First-principles data

1. LaLu5IrSe2 (Amm2): DFT (PBEsol) formation energy -0.86 eV/atom
2. rock-salt CdO: MS2 volume 13.1 Å³/atom [measured: volume 12.94 Å³/atom (diffraction)]
3. D019 MoCo₃, ε_[1-100] = -1%, uniaxial: r2SCAN meta-GGA density of states within about 0.2 eV of the Fermi level 0.673 states/eV per atom, spin polarisation near the Fermi level 21.24 %, largest spin moment on one atom 0.724 μB
4. monoclinic Cd₃SbBr₃ (Pm, monoclinic): M06-HF calculated band gap 6.00 eV
5. triclinic C₈H₂₆Al₂N₄ (P-1, triclinic), at 4.5 GPa: HSE06+D3(BJ) electron effective mass 1.34 m_e
6. hexagonal Sc₃O (P6₃22, hexagonal), (0001)-plane biaxial strain: +1.5%, cell clamped out of plane: v2-sregTM calculated band gap 0.00 eV
7. Mn2AgAl3 (P4/mmm), -1.5% uniaxial strain along [001]: DFT (PBEsol) volume 13.7 Å³/atom
8. Fe7Ni3 (C2/m), +1% uniaxial strain along [001]: MACE-MPA-0 (machine-learned potential) volume 11.6 Å³/atom
9. trigonal NbTiMoS₆ (P3m1, trigonal), (0001)-plane biaxial strain: +2%, cell clamped out of plane: GFN1-xTB (tight binding) (remark: doubtful: it relaxed to a cell whose proportions differ from the given one's by over 8%) calculated band gap 0.00 eV
10. hexagonal YPd₂Zn (P6₃/mmc, hexagonal): r2SCAN meta-GGA density 8.216 g/cm³, mean distance to the nearest neighbour 2.706 Å, lattice constant a 4.372 Å, lattice constant c 8.965 Å, shortest distance from Pd to another atom 2.627 Å [measured: a = 4.373, c = 8.914 Å (X-ray diffraction)]
11. C3H3IO2 (Cmce): r2SCAN+D3(BJ) (remark: doubtful) hole mass (harmonic mean over directions) 3.548 m_e
12. trigonal KFeO₆I (P312, trigonal), at 5 GPa: LDA+U (remark: doubtful: it relaxed to a cell whose proportions differ from the given one's by over 8%) largest spin moment on one atom 3.571 μB